We ran r2SCAN meta-GGA on a two-dimensional (2D) nanosheet of In₃Se₂S (biaxially strained in plane by +1.5%) and found that its theoretical band gap is 1.75 eV. We ran DFT (PBEsol) on a two-dimensional (2D) nanosheet of Sc₅SbSe₉ (remark: doubtful) and found that its electron affinity is 4.66 eV. We ran SCAN on SiC [P6̄m2] and found that its density of states within about 0.2 eV of the Fermi level is 0.264 states/eV per atom and its mean Fermi velocity is 11.48 10⁵ m/s. In experiments on ZnS (P63mc), the band gap is 3.84 eV (6H). We ran DFT (PBE) on 6H-ZnS [P63mc] (started as P63mc (form 1)) and found that its theoretical smallest direct gap is 2.036 eV. We ran DFT (PBE) on Co₂Sr₃S₅Cl₂ [I4/mmm] and found that its theoretical band gap is 0.00 eV. We ran DFT (PBEsol) on PbCdCa₃Li₃ [R3̄m] and found that its formation energy is -0.14 eV per atom. When Ba2TiSnO6 [Fm-3m] is calculated with DFT (PBE) (remark: doubtful), the hole mass (harmonic mean over directions) is 1.144 m_e. We ran DFT-LDA on MgCdTe2 [I-42d] and found that its volume is 32.4 Å³ per atom. When Ga₂InP₃ [P6₃mc] is calculated with DFT (PBE), the volume is 22.7 Å³ per atom. We ran rev-vdW-DF2 on SnGe7Se8 [Cm] (-1% uniaxial strain along [100]) and found that its energy relative to the unstrained cell is 0.203 meV/atom and its uniaxial stress, positive in tension is -0.223 GPa. We ran DFT (PBEsol) on Al₂GaSb₃ [P3m1] (biaxial ε∥ = +1.6%, (101̄0) plane) and found that its volume is 29.7 Å³ per atom. When Ca2SeSO6 [Pmn21] (+3.6% biaxial strain in the (001) plane, other dimensions held) is calculated with DFT (PBEsol), the theoretical band gap is 4.06 eV. Experimentally, AlCu (C2/m) has a volume of 14.03 Å³/atom (diffraction). We ran DFT (PBEsol) on AlCu [R3̄m] and found that its volume is 13.3 Å³ per atom. We ran PET-OMat-S (machine-learned potential) on a two-dimensional (2D) nanosheet of Sn₃WS₇Se and found that its mean in-plane Young's modulus of the sheet is 60.56 N/m. In experiments on unstrained Co (close-packed cubic, Fm-3m), the saturation moment per atom is 1.7 μB. We ran DFT (PBEsol) on Co [Fm3̄m] (biaxial ε∥ = +1.2%, (001) plane) and found that its magnetic moment is 1.63 μB per atom. Experimentally, unstrained FeTiO3 (R-3) has a volume of 10.53 Å³/atom (diffraction). We ran DFT (PBE) on ilmenite (FeTiO₃) (biaxial ε∥ = +2%, (0001) plane) and found that its volume is 10.8 Å³ per atom.